We ran PBEsol+D3(BJ) on CaHN [I4mm] and found that its mean high-frequency relative permittivity is 4.648, its long-wavelength index of refraction (isotropic average) is 2.156 and its linear birefringence (e-ray index minus o-ray index) is -0.059.
When CdSSe4Zn4 [#119] is calculated with DFT-LDA, the electron band mass is 0.09 mₑ.
We ran DFT-LDA on NaInSi [P4/nmm] and found that its E_f is 0.04 eV atom⁻¹.
When CdMg2Te4Zn [#6] is calculated with r²SCAN+SOC, the electron band mass is 0.17 mₑ.
We ran r2SCAN meta-GGA on Ga2SeTe2 [#44] (at 8 GPa) and found that its maximum distance from Te to its first-shell neighbors is 2.591 angstrom and its ΔV/V is -16.55 %.
When zincblende indium phosphide is calculated with HSE06 hybrid DFT, the theoretical lowest direct bandgap is 1.395 eV. When it is measured, the band gap is 1.35 eV (sphalerite, at Γ).
When Ga3In3P4Sb2 [#8] (+1.6% biaxial strain in the (001) plane) is calculated with DFT (PBEsol), the average volume per atom is 25.7 Å^3/atom.
We ran PBEsol+DMFT on MoPt2 [#139] (on the lattice of TaPt2) and found that its max. long-lived d moment (PM state) is 0.401 μ_B, its highest instantaneous on-site magnetic moment of the d electrons is 1.850 μ_B and its mass enhancement factor is 1.338.
We ran SG4 on AuIrO2 [#194] (remark: doubtful) and found that its ε_s is 14.6.
When Cl2F6IRb3 [#12] is calculated with vdW-DF2 (remark: doubtful: it relaxed to a cell whose proportions differ from the given one's by over 8%), the E_f is -1.97 eV atom⁻¹.
We ran r2SCAN meta-GGA on Al2B3Ga2P7 [#119] and found that its softest optical mode frequency at q = 0 (negative if unstable) is 80.80 cm^-1, its average lattice thermal conductivity at room temperature is 46.66 W m⁻¹ K⁻¹, its κ_L (⊥ c, 300 K) is 57.55 W m⁻¹ K⁻¹ and its average κ_L at room temperature (isotopically pure) is 48.92 W m⁻¹ K⁻¹.
When ScAu2Sn [I4/mmm] is calculated with AM05, the E_f is -0.61 eV atom⁻¹.
We ran DFT (PBEsol) on V4W [R-3m] (remark: without LO-TO splitting) and found that its highest optical phonon frequency at Γ is 267 cm^-1.
When SrYAgSe3 [Cmcm] is calculated with HSE06 hybrid DFT, the average volume per atom is 25.8 Å^3/atom.
When GaLu3Zn2 [#123] (on the lattice of Y3Zn2Ga) is calculated with DFT (PBEsol), the room-temperature resistivity is 35.1 μΩ cm.
When Cl4InMgTl [#8] is calculated with DFT (PBEsol), the longitudinal wave speed c_L in a polycrystal is 2.491 km s⁻¹, the transverse elastic wave velocity in the polycrystal is 1.451 km s⁻¹ and the elastic Debye temperature θ_D is 162.0 K.
When lead(II) oxide (PbO) [#44] (+1.6% biaxial strain in the (001) plane, other dimensions held) is calculated with B1WC, the theoretical lowest direct bandgap is 2.516 eV. When unstrained PbO (P4/nmm) is measured, the smallest direct gap is 2.84 eV (300 K, optical absorption).
We ran r²SCAN-L on BaCaCu2P2 [P-3m1] and found that its E_f is -0.90 eV atom⁻¹.
When Ge2O8SiSn [#12] is calculated with PET-OMat-S (machine-learned potential) (remark: without LO-TO splitting), the highest optical phonon frequency at Γ is 783 cm^-1.
We ran B1WC on AlInN5Sc3 [#160] and found that its theoretical bandgap is 1.97 eV.
We ran r2SCAN meta-GGA on Ga3In3Sb8Y2 [#156] (remark: without LO-TO splitting) and found that its highest optical phonon frequency at Γ is 212 cm^-1.
We ran vdW-DF2 on CaCu2Zn2 [#139] and found that its average volume per atom is 19.6 Å^3/atom.
When MgO5SnZn3 [#44] is calculated with SevenNet-l3i5 (machine-learned potential), the E_f is -1.53 eV atom⁻¹.
When PbSr3Te4 [#47] is calculated with PET-MAD-S 1.6 (machine-learned potential), the E_f is -1.67 eV atom⁻¹.